DFT results

With r2SCAN+rVV10, we obtain for monoclinic Mg5SrAs4 (P2/m) a heat of formation of -0.9 eV atom⁻¹.
Calculations on hexagonal Li5NCl2 (P-6m2) with r2SCAN yield an atomic volume of 14 Å3/atom.
Calculations on Ca2ScNbO6 (P21/c) with r2SCAN yield a density of 4.28 g/cm^3, an energy relative to the most stable decomposition products of -25 meV/atom and a cohesive energy Ec of 6.59 eV atom⁻¹.
Calculations on Sr2BiSbO6 (R-3) with r2SCAN yield a me* of 0.49 m_0.
Calculations on CsMgP (P4/nmm) with r2SCAN+rVV10 yield a density of 3.67 g/cm^3, an energy relative to the most stable decomposition products of -156 meV/atom and a cohesive energy Ec of 2.86 eV atom⁻¹.
Calculations on rammelsbergite (NiAs2) with r2SCAN yield an atomic volume of 16 Å3/atom. Experiment gives it a volume of 16.29 Å³/atom (diffraction).
With r2SCAN, we obtain for hexagonal Hg2Sr (P6/mmm) a heat of formation of -0.6 eV atom⁻¹.
With HSE06+D3, we obtain for monoclinic InSeCl (Cm) a calculated smallest direct band-gap energy Eg,dir of 2.98 eV, a density of 5.06 g/cm^3 and an energy relative to the most stable decomposition products of 12 meV/atom. When InSeCl (CdCl2 type, R-3m) is measured, the density is 4.52 g/cm³ (experimental density, not X-ray).
Calculations on monoclinic Hg2SbF7 (C2) with r2SCAN+D4 yield a heat of formation of -2.0 eV atom⁻¹.
Calculations on monoclinic Bi2HgP2 (C2/m) with HSE06 with spin-orbit coupling yield a HSE06+SOC band gap of 0.00 eV and an E_inv (HSE06, negative for inverted bands) of -0.18 eV.
Calculations on triclinic SnHg3F6 (P-1) with HSE06 yield a calculated smallest direct band-gap energy Eg,dir of 2.85 eV.
With r2SCAN+rVV10, we obtain for cubic MoTa2Ti (Fm-3m) a net magnetic moment μ of 0.0 μB/atom.